First-principles data

orthorhombic CrVO4 (space group Pmn21); r²SCAN+U (remark: without LO-TO splitting); maximum zone-center phonon frequency (no LO-TO splitting): 807 1/cm; vs measured: CrVO4 (Cmcm): highest zone-centre phonon 930 cm⁻¹ (powder, Raman spectroscopy)
orthorhombic MnTiGeO5 (space group Pnma); r²SCAN+U (remark: without LO-TO splitting); maximum zone-center phonon frequency (no LO-TO splitting): 913 1/cm
orthorhombic perovskite ScVO3; r²SCAN+U (remark: without LO-TO splitting); maximum zone-center phonon frequency (no LO-TO splitting): 685 1/cm
trigonal Li5Nb5WO18 (space group P3); r²SCANh (remark: without LO-TO splitting); maximum zone-center phonon frequency (no LO-TO splitting): 973 1/cm
tetragonal Zn2SiO4 (space group I-42m); DFT-r2SCAN (remark: without LO-TO splitting); maximum zone-center phonon frequency (no LO-TO splitting): 911 1/cm
BiAl2S4 (space group P4/nnc); DFT-r2SCAN (remark: without LO-TO splitting); maximum zone-center phonon frequency (no LO-TO splitting): 528 1/cm
trigonal ZrZnPN (space group P3m1); r²SCANh (remark: without LO-TO splitting); maximum zone-center phonon frequency (no LO-TO splitting): 547 1/cm
trigonal TeO2 (space group P3121); DFT-HSE06 (remark: without LO-TO splitting); maximum zone-center phonon frequency (no LO-TO splitting): 803 1/cm; vs measured: TeO2 (alpha-TeO2 tetragonal, P41212): highest zone-centre phonon 784 cm⁻¹ (single crystal, polarized Raman)